formula  space group  case  observed  functional  calculated VBM–CBM gap [eV]
Nb<sub>3</sub>TaAs<sub>2</sub>P<sub>2</sub>  Cm, No. 8  -2% equibiaxial strain in (001)  -  revPBE  0.00
Ge<sub>2</sub>HfTiO<sub>6</sub>  P4/mmm, No. 123  -  -  DFT (PBE)  1.24
Zr<sub>3</sub>S<sub>2</sub>Se<sub>4</sub>  -  free-standing 2D crystal  -  DFT (PBE)  0.63
Ga4AlP5  R3m  -  -  optB88-vdW  1.48
Li5TaO5  C2/m  +0.75% uniaxial strain along [100]  -  DFT (PBE)  3.74
Ga3PAs2  Cm  +2% uniaxial strain along [010]  -  PBE+D3  0.48
Sn<sub>2</sub>GeSiO<sub>8</sub>  Pmmm, No. 47  uniaxial strain ∥ [100]: +1.6%, transverse dimensions constant  -  vdW-DF-C09  0.44
GeCrTe3  -  sheet, +0.8% biaxial strain in its plane  -  DFT-LDA  0.23
Sn2PbSi  R3m  -  -  RPBE  0.00
GaIn<sub>3</sub>P<sub>4</sub>  P-43m, No. 215  -  In0.75Ga0.25P (P63mc): band gap 1.6 eV (nanostructure, 10 K, photoluminescence assigned to band-to-band emission)  HSEsol  1.36
cadmium titanium oxide  Imma, No. 74  -  CdTiO3 (Pnma): band gap 2.8 eV (powder, diffuse reflectance)  PBE0  4.17
fergusonite lutetium orthotantalate  C2/c, No. 15  -1.5% equibiaxial strain in (010)  -  HSE06@PBE  5.94
Ru<sub>3</sub>Pt<sub>2</sub>  I4/mmm, No. 139  ε<sub>biax</sub> = +1.6% in the (001) plane, all other strains zero  -  DFT (PBE)  0.00
BAl<sub>3</sub>Sb<sub>2</sub>As<sub>2</sub>  Amm2, No. 38  -  -  r2SCAN+D3(BJ)  0.21
CaSnHf2O6  P4/mmm  -  -  DFT-LDA  2.77
Ta2NbCo9  P-3m1  -  -  DFT (PBE)  0.00